How well do first-principles methods describe Ruddlesden-Popper SrLa2Al2O7 (I4/mmm)?

Bulk modulus. Calculations give 177 GPa with HSE, 181 GPa with r2SCAN+rVV10 and 177 GPa with r²SCAN. Experiment gives 137 GPa.

Mean speed of sound. Calculations give 4.45 km/s with r²SCAN. Measurements give 4.623 km/s (polycrystal, 88.1% dense, ultrasonic).